Calculated properties

Q: What does r²SCAN+rVV10 give for Zn$_2$Ag$_3$Ba (space group Cmcm, no. 63)?
A: The shear modulus is 21 GPa and the Young's modulus is 56 GPa.

Q: What does r²SCAN+U+rVV10 give for FeMnBiSrO$_6$ (space group R3, no. 146)?
A: The formation energy is -2.06 eV per atom.

Task: estimate the r2SCAN meta-GGA result for Ga35RuN36 (space group Cm) (remark: the magnetic order is undecided).
Answer: net magnetic moment 0.01 μB per atom

Task: estimate the r2SCAN meta-GGA result for kyawthuite (BiSbO$_4$) (without spin polarization).
Answer: density 8.31 g/cm³ and cohesive energy 4.21 eV/atom

Task: estimate the r²SCAN+rVV10 result for Y3ReC3 (space group Cmcm) (remark: the magnetic order is undecided).
Answer: net magnetic moment 0.07 μB per atom

Task: estimate the r2SCAN meta-GGA result for the H$_{\mathrm{i}}$ defect in Bi$_6$Sr$_4$O$_{19}$ (space group I23, no. 197).
Answer: volume that one added H atom takes up -1.8 Å³ and change of the cell's net moment with one H atom added 0.00 μB

Q: What does r2SCAN meta-GGA give for Rh$_3$LaB$_2$ (space group P6/mmm, no. 191)?
A: The density is 9.52 g/cm³, the energy above competing phases is 20 meV/atom, the cohesive energy is 6.16 eV/atom and the states at Fermi level is 0.49 per eV per atom.

Q: What does r2SCAN meta-GGA give for Pb2O3 (space group P21/c)?
A: The depth of the self-trapped electron's level is 0.77 eV, the electron self-trapping energy is 0.02 eV and the self-trapping energy of an electron on a metal or metalloid is 0.02 eV.

Q: What does r2SCAN meta-GGA give for GaLi$_4$Ge (space group Amm2, no. 38)?
A: The bulk modulus is 38 GPa.

Task: estimate the r2SCAN meta-GGA result for La3CuGe3 (space group Imm2).
Answer: bulk modulus 70 GPa

Q: What does HSE06 (on a learned potential's structures, which DFT didn't relax again where its forces were small, with any size correction from that potential's own relaxations, and in HSE06's lattice) give for SnCa$_2$O$_4$ (space group Pbam, no. 55) (ion: O, by: vacancy, directions: 1) (remark: here with no correction for the supercell's size)?
A: The migration barrier for O by vacancies along the easiest path, by HSE06 is 0.90 eV.

Q: What does r²SCAN+rVV10 give for MgGa2SnN4 (space group Pmn21)?
A: The formation energy is -0.61 eV per atom.

Q: What does r2SCAN meta-GGA give for a (112) slab of Ir$_3$Ru (space group I4/mmm, no. 139)?
A: The adsorption energy of whole H2O in r2SCAN is -0.67 eV.

Task: estimate the r²SCAN+rVV10 result for InNaTe$_2$ (space group I4/mcm, no. 140).
Answer: volume 30.9 Å³ per atom
Experiment gives it a volume of 31.53 Å³/atom (diffraction).

Q: What does r2SCAN meta-GGA give for LaCu4AsP2 (space group P4/nmm)?
A: The formation energy is -0.52 eV per atom.

Q: What does r2SCAN meta-GGA give for the H$_{\mathrm{i}}$ defect in In$_2$Pd$_3$As (space group Cmcm, no. 63)?
A: The binding energy of one added H atom is -0.59 eV, the volume that one added H atom takes up is 2.6 Å³ and the change of the cell's net moment with one H atom added is 0.00 μB.